At the PW91 level, Cr1 Nb1 Si1 in No. 189 shows a calculated bandgap energy of 0.00 eV.

According to DFT (PBEsol), ordered FeSn₀.₂₅Ge₁.₇₅ in No. 38 (+2% (100) biaxial strain, out-of-plane dimension fixed) has an electronic density of states near the Fermi level (within about 0.4 eV) of 0.549 states/eV per atom, a spin polarization near E_F of -24.15 %, a maximum site-projected spin moment of 1.355 μ_B, an E_strained − E_unstrained of 10.79 meV/atom and a mean biaxial stress (tension positive) of 5.917 GPa.

At the PET-OMAD-S (machine-learned potential) level, Al1 Ni2 W1 in No. 225 shows a cell volume per atom of 12.5 A^3/atom.

According to DFT (LDA), H6 Mg1 Pb2 in No. 139 has a density of states at the Fermi level of 0.089 states/eV per atom.

At the RPBE level, face-centered cubic cobalt metal shows an electronic density of states near the Fermi level (within about 0.2 eV) of 1.189 states/eV per atom, an average band velocity magnitude at E_F of 3.711 10⁵ m/s, a spin polarization near E_F of -73.89 %, a G_Hill of 93.15 GPa, a Hill-averaged Young's modulus of 239.6 GPa and a single-crystal elastic constant C11 of 261.9 GPa. Experimentally, it has a Young's modulus of 199.7 GPa (β (fcc), 298 K) and a C11 of 225 GPa (298 K). Experimentally, Co (P63/mmc) has a shear modulus of 77.47 GPa (polycrystal, averaged literature data, extrapolated to 0 K with empirical linear temperature law).

According to LAK, B1 hafnium(III) nitride has a single-crystal elastic constant C44 of 120.8 GPa, an isotropic Poisson ratio (VRH) of 0.259, a longitudinal sound speed in the polycrystalline material of 5.995 km/s, a transverse wave speed c_T in a polycrystalline solid of 3.419 km/s and a θ_D^el of 497.4 K. As measured, HfN (Fm-3m) has a C44 of 150 GPa (rock salt), a Poisson's ratio of 0.25 (cubic) and a Debye temperature of 421 K (calorimetric).

At the DFT (PBE) level, face-centered cubic gold shows a single-crystal elastic constant C44 of 26.00 GPa, an isotropic Poisson ratio (VRH) of 0.438, a longitudinal sound speed in the polycrystalline material of 3.006 km/s, a transverse wave speed c_T in a polycrystalline solid of 1.000 km/s and a θ_D^el of 129.3 K. Experimentally, Au (Fm-3m) has a C44 of 42 GPa (fcc, 298 K), a Poisson's ratio of 0.44 (fcc), a longitudinal speed of sound of 3240 m/s, or 3.24 km/s (293 K, hard-drawn), a transverse speed of sound of 1200 m/s (293 K, hard-drawn) and a Debye temperature of 165 K (low-temperature value).

At the DFT (r2SCAN) level, Hf1 Se8 Sn1 Zr2 in No. 82 (remark: doubtful: it includes the strain energy of another functional's geometry) shows a ΔH_f of -1.07 eV per atom.

According to rSCAN, barium metastannate in No. 74 (-0.8% uniaxial deformation along [001]) has a calculated E_g^dir of 1.631 eV. Measurements on unstrained BaSnO3 (cubic perovskite, Pm-3m) find a smallest direct gap of 3.57 eV (single crystal, 300 K, STEM-EELS).

According to HSE06@PBE, ordered Mg₀.₂₅Cd₀.₅Zn₀.₂₅S in No. 156 has a calculated E_g^dir of 2.473 eV.

At the DFT (r2SCAN) level, As1 Au1 Cl1 In1 in No. 156 (remark: doubtful) shows an average band velocity magnitude at E_F of 4.286 10⁵ m/s.

According to DFT (r2SCAN), Mn1 O12 Rb2 W3 in No. 166 has a maximum site-projected spin moment of 2.780 μ_B.

At the mBJ level, B2 Ga1 N2 P1 in No. 8 shows a m_e* of 0.55 m₀.

According to HSE06@PBE, CaCdAsI in Pmm2 (at 1 GPa) has a calculated bandgap energy of 1.69 eV.

At the TPSS level, ordered ScGa₀.₅Al₀.₅O₃ in No. 187 (remark: doubtful: it includes the strain energy of another functional's geometry) shows a ΔH_f of -3.05 eV per atom.

According to DFT (PBE), ordered Ta₀.₃₇₅Nb₀.₆₂₅N in No. 44 (+2.4% uniaxial deformation along [001]) has a unit-cell edge length a of 2.959 angstrom, a b of 22.26 angstrom, a c of 5.281 angstrom, a volumetric mass density of 10.69 g/cm³, a mean nearest-neighbour distance of 2.211 angstrom and a smallest first-neighbour distance of niobium of 2.217 angstrom.

According to PBEsol+SOC, Co2 Ir1 Ta1 in No. 123 (under 15 GPa) has an electronic density of states near the Fermi level (within about 0.2 eV) of 0.755 states/eV per atom and an average band velocity magnitude at E_F of 3.238 10⁵ m/s.

At the rev-vdW-DF2 level, hcp Pd in P63/mmc (+2% biaxial strain in the (10-10) plane) shows an electronic density of states near the Fermi level (within about 0.2 eV) of 2.285 states/eV per atom, an average band velocity magnitude at E_F of 2.540 10⁵ m/s and a mean biaxial stress (tension positive) of 4.354 GPa.

According to DFT (LDA), SrCaZr2O6 in P4/mmm has a calculated E_g^dir of 3.385 eV.

At the DFT (r2SCAN) level, a two-dimensional (2D) nanosheet of indium(II) telluride shows an ionization potential (IP) of 5.65 eV.

According to DFT (PBEsol), Mo2 N3 Nb1 in No. 194 has an electronic density of states near the Fermi level (within about 0.4 eV) of 0.435 states/eV per atom and a total energy with respect to the P3̄m1-ordered phase of 2.286 meV/atom.

At the DFT (PBE) level, Bi-IV in Cmce (+0.5% biaxial strain in the (001) plane) shows a unit-cell edge length a of 11.62 angstrom, a b of 6.836 angstrom, a c of 6.610 angstrom, a volumetric mass density of 10.57 g/cm³, a mean nearest-neighbour distance of 3.325 angstrom and a smallest first-neighbour distance of bismuth of 3.304 angstrom. Experimentally, Bi (Cmce) has a = 4.53, c = 4.87 Å (film, 1 layer, 295 K, STM, on the paper's own axes). Experimentally, unstrained Bi (phase not stated) has a density of 9.8 g/cm³ (solid phase).

At the PBEsol+D3(BJ) level, Cd4 K1 P3 in No. 166 (+3% isotropic strain within the (0001) plane) shows a cell volume per atom of 23.3 A^3/atom. In experiments on unstrained Cd4 K1 P3 (R-3m), the volume is 24.20 Å³/atom (200 K, diffraction).

According to PBE+D3(BJ), AuInI4 in C2/m has a unit-cell edge length a of 13.66 angstrom, a b of 4.219 angstrom, a c of 7.362 angstrom, a volumetric mass density of 6.504 g/cm³, a mean nearest-neighbour distance of 2.942 angstrom and a β (conventional cell) of 99.62 °.